First-principles data

Task: estimate the DFT (PBEsol) result for I substituting for Se (next to 6 W) in TiWBSe [P-6m2] (1 in 8).
Answer: near-Fermi-level density of states (DOS, window half-width ≈ 0.4 eV) 0.438 states/eV per atom

Task: estimate the PET-MAD-S 1.6 (machine-learned potential) result for Bi2SeSI2 [Pmc21, No. 26].
Answer: average volume per atom 33.9 Å3/atom

Task: estimate the r2SCAN meta-GGA result for Ca4Cl5F3 [P-43m, No. 215] (remark: doubtful: it includes the strain energy of another functional's geometry).
Answer: energy of mixing ΔE_mix (reference states: CaF2 and CaCl2, both in space group Fm-3m) 190.5 meV atom⁻¹

Task: estimate the DFT (PBE) result for W (tungsten).
Answer: DOS(E_F) 0.425 states/eV per atom and mean carrier speed at the Fermi energy 8.104 10⁵ m/s

Task: estimate the DFT (PBE) result for a P-for-C substitution (PC) (site 1 of 2) in epsilon-Fe2N-type ditungsten carbide (sublattice concentration 1/9).
Answer: near-Fermi-level density of states (DOS, window half-width ≈ 0.4 eV) 0.592 states/eV per atom

Q: What does revPBE give for NbP (niobium phosphide) [P-6m2, No. 187]?
A: The theoretical band gap is 0.00 eV.
When NbP (non-centrosymmetric tetragonal, I41md) is measured, the band gap is 0 eV (metallic, no gap).

Q: What does DFT (PBEsol) give for SrPtIn2 [Cmcm]?
A: The E_form is -0.69 eV atom⁻¹.

Task: estimate the DFT (PBEsol) result for neutral antisite As on the Ga sublattice (AsGa) in GaAlNAs [P3m1, No. 156] (calculated in a cell of 36 atoms).
Answer: near-Fermi-level density of states (DOS, window half-width ≈ 0.4 eV) 0.104 states/eV per atom

Q: What does HSE06 hybrid DFT give for a neutral S monovacancy (VS) in a sheet of PtS2 (platinum disulfide) (biaxial strain ε_∥ = +2%, cell size 36 atoms)?
A: The theoretical largest energy gap near the Fermi level is 1.198 eV and the theoretical energy separation between the highest filled and lowest empty states is 1.198 eV.

Q: What does HSE06@PBE give for the (11-20) surface of HfSiC2 [P3m1] (10.1 Å film)?
A: The theoretical band gap is 2.04 eV.

Q: What does PBE+D3(BJ) give for a Bi-for-Te substitution (BiTe) (next to 3 Sc) in ScSbSeTe2 [R3m, No. 160] (sublattice concentration 1/14)?
A: The lattice constant a is 4.041 Å, the c-axis length is 29.24 Å, the average bond length at the dopant site (3 nearest neighbors) is 3.008 Å and the lattice volume change on a per-atom basis is -0.597 %.

Task: estimate the MACE-MPA-0+D3(BJ) (machine-learned potential) result for BiSbSTe2 [R3m, No. 160].
Answer: average volume per atom 29.6 Å3/atom

Task: estimate the PET-MAD-S 1.6 (machine-learned potential) result for the (1 0 0) surface of α-rubidium tetrafluoroaluminate [P4/mbm, No. 127] (7.8 Å thick layer).
Answer: surface energy 0.53 J/m2

Task: estimate the DFT-LDA result for a neutral Sn-on-Cu antisite (site 1 of 3) in PdAu4Cu3Sn4 [C2/m] (36-atom cell, from the pure elements) (remark: doubtful).
Answer: defect formation enthalpy ΔH_f 0.65 eV

Q: What does HSE06@PBE give for the (0 0 1) surface of anatase hafnium oxide [I41/amd, No. 141] (13.1 Å thick layer)?
A: The conduction band minimum below the vacuum level is 1.70 eV.
Measurements on HfO2 (phase not stated) find an electron affinity of 2.7 eV.

Task: estimate the DFT-LDA result for Zn2SSe [P3m1, No. 156].
Answer: E_form -0.68 eV atom⁻¹